{"formula": "TlInS2", "sg": "R-3m", "xc": "r2SCAN meta-GGA", "volume [A^3/atom]": 24.2, "measured": "volume 23.39 Å³/atom (diffraction)"}
{"formula": "Fe3Zn", "sg": "P63/mmc, no. 194", "xc": "r2SCAN meta-GGA", "volume [A^3/atom]": 12.2}
{"formula": "KRuO3", "sg": "R-3, no. 148", "xc": "r²SCAN+rVV10", "volume [A^3/atom]": 14.3}
{"formula": "CdI2-type MgCl2", "xc": "r²SCAN+rVV10", "volume [A^3/atom]": 22.1, "measured": "volume 22.68 Å³/atom (diffraction)"}